Simulation summary

(100)-oriented BaCuN surface (P4<sub>2</sub>/mmc) / r²SCAN+rVV10 / surface energy 0.89 J m-2
AlSi<sub>3</sub>C<sub>3</sub>N (P3m1), substitutional B impurity at the C site (B<sub>C</sub>) / the study of a defect in HSE06 (with r²SCAN's lattice and size correction) / donor level below the CBM (HSE06) 3.40 eV / HSE06 defect acceptor level above the VBM 0.77 eV / min(E<sub>T</sub> − E<sub>V</sub>, E<sub>C</sub> − E<sub>T</sub>) for the deepest defect level in HSE06 0.77 eV
La12CuMg5Pt5TaO36 (P-1) / HSE06 / calculated energy band gap 2.18 eV
W<sub>16</sub>O<sub>47</sub>(O<sub>2</sub>) (P1) / r²SCAN / G-modulus 53 GPa / tensile modulus 113 GPa
Ta12InGa3SnC8 (P3m1) / r²SCAN / heat of formation -0.58 eV atom⁻¹
CdMn<sub>3</sub>Te<sub>4</sub> (P-43m) / r²SCAN+rVV10 / G-modulus 12 GPa / tensile modulus 33 GPa
In<sub>3</sub>AlO<sub>6</sub> (Pnma) / HSE06 / net magnetic moment μ 0.00 μ_B/atom
(11-20)-oriented ZnAlSbTe surface (R3m), slab: large / the study of adsorption in HSE06 (starting from r²SCAN's structures) / E<sub>ads</sub> of NH<sub>3</sub> (HSE06) -1.40 eV
HgWS<sub>2</sub> (P-6m2) / r²SCAN / heat of formation -0.65 eV atom⁻¹
barium zincate (BaZnO<sub>2</sub>) (P3<sub>1</sub>21) / HSE06 with spin-orbit coupling where it matters, over all directions / electron effective mass m* 0.40 m₀
La<sub>4</sub>Ti<sub>3</sub>O<sub>12</sub> (P2<sub>1</sub>/c) / r²SCAN / volume 13.2 Å³ per atom; vs experiment: La4Ti3O12 (R-3): volume = 12.33 Å³/atom (diffraction)
Li<sub>2</sub>AcInSe<sub>4</sub> (P3<sub>1</sub>21) / DD-RSH-CAM with spin-orbit coupling / calculated E<sub>g</sub>^dir − E<sub>g</sub> (DD-RSH-CAM) 0.00 eV
Sr<sub>3</sub>GeO (R-3) / r²SCAN+rVV10 / calculated energy band gap 0.00 eV
(10-10)-oriented Sc<sub>2</sub>Mg<sub>3</sub>Pb<sub>3</sub> surface (P6<sub>3</sub>/mcm) / r²SCAN / surface energy 0.77 J m-2
CsCu<sub>2</sub>VTe<sub>4</sub> (Pma2) / r²SCAN / calculated energy band gap 0.63 eV
SrCdGe (Pnma) / r²SCAN+rVV10 / net magnetic moment μ 0.00 μ_B/atom